La₃FeAl₂O₉ (P4/mmm, tetragonal)
functional: SevenNet-0 (machine-learned potential)
bulk modulus K: 182 GPa

ordered In₀.₄Ga₀.₄Al₀.₂Sb (R3m, rhombohedral)
functional: PBE
bulk modulus K: 41 GPa

Ge₇C (P3m1, trigonal)
functional: PBEsol
bulk modulus K: 78 GPa

Fe3RhN (Pm-3m)
functional: PBE
remark: doubtful
bulk modulus K: 201 GPa

SrAlSiH (P3m1), on the lattice of SrAlGeH
functional: r²SCAN
bulk modulus K: 53 GPa

cubic AlPt₃, on the lattice of MnPt3
functional: MACE-MPA-0 (machine-learned potential)
bulk modulus K: 227 GPa

Mg7SeSTe5 (Cm)
functional: PET-MAD-S 1.6 (machine-learned potential)
bulk modulus K: 39 GPa

cubic ScLaO₃, on the lattice of ScInO3
functional: SevenNet-0 (machine-learned potential)
bulk modulus K: 161 GPa

AlW2 (Fmmm)
functional: MACE-MPA-0 (machine-learned potential)
bulk modulus K: 235 GPa

Mg₅ZnO₆ (Cmmm, orthorhombic)
functional: MACE-MPA-0 (machine-learned potential)
bulk modulus K: 153 GPa

NaYIr₅Cu₅ (Cmm2, orthorhombic)
functional: PET-MAD-S 1.6 (machine-learned potential)
bulk modulus K: 156 GPa

B1 yttrium monoantimonide
functional: MACE-MPA-0 (machine-learned potential)
bulk modulus K: 58 GPa
experiment: bulk modulus 66 GPa (NaCl type)

ordered SrZr₀.₅Ti₀.₅O₃ (P4/mbm, tetragonal)
functional: rigid-ion Morse (force field)
bulk modulus K: 164 GPa

YbCrMnBi2 (P3m1)
functional: PET-OMat-S (machine-learned potential)
remark: doubtful: it relaxed to a cell whose proportions differ from the given one's by over 8%
bulk modulus K: 48 GPa

ZnFeCo₄S₈ (F4̄3m, cubic)
functional: PET-OMat-S (machine-learned potential)
bulk modulus K: 97 GPa

Li2S (Fm-3m), on the lattice of Li2Se
functional: PBE
bulk modulus K: 21 GPa
experiment: unstrained Li2S (Fm-3m): bulk modulus 41 GPa

Tl2BiSbTe4 (C2/m)
functional: PBEsol
bulk modulus K: 36 GPa

Hf₄AlN₃ (P6₃/mmc, hexagonal)
functional: PET-OMat-S (machine-learned potential)
bulk modulus K: 189 GPa

SnGeSi2O8 (Immm)
functional: MACE-MPA-0 (machine-learned potential)
bulk modulus K: 233 GPa

NiPdSi₂ (P2₁, monoclinic)
functional: PET-OMat-S (machine-learned potential)
bulk modulus K: 157 GPa

TiTaAl₂ (Pmmm, orthorhombic)
functional: PBEsol
bulk modulus K: 143 GPa

InGa₂As₂Sb (I4̄m2, tetragonal)
functional: PET-OMat-S (machine-learned potential)
bulk modulus K: 49 GPa

rock-salt muriate of potash (Fm3̄m, cubic)
functional: PBE
bulk modulus K: 16 GPa
experiment: bulk modulus 18 GPa (298 K)

AuCu3-type YTl3 (Pm-3m)
functional: PBE
bulk modulus K: 47 GPa

Zn3SSeTe (P3m1)
functional: PW91
bulk modulus K: 55 GPa

WV₃O₈ (Pmmm, orthorhombic)
functional: PET-OMat-S (machine-learned potential)
remark: doubtful: it relaxed to a cell whose proportions differ from the given one's by over 8%
bulk modulus K: 201 GPa

HfZr₃CN₃ (Amm2, orthorhombic)
functional: PET-OMat-S (machine-learned potential)
bulk modulus K: 235 GPa

ordered Mg₀.₇₅Zn₀.₂₅O (Cmmm, orthorhombic)
functional: PET-OMAD-S (machine-learned potential)
bulk modulus K: 171 GPa

ordered Mg₀.₂₅Cd₀.₂₅Zn₀.₅Se (P3m1, trigonal)
functional: MACE-MPA-0 (machine-learned potential)
bulk modulus K: 48 GPa

ordered GaP₀.₅As₀.₅ (P3m1, trigonal), on the lattice of In2PAs
functional: PBE
bulk modulus K: 18 GPa

ordered SnSe₀.₅S₁.₅ (R3̄m, rhombohedral)
functional: PBEsol
bulk modulus K: 40 GPa

ScCuOSe (Pmm2, orthorhombic)
functional: PBE
bulk modulus K: 83 GPa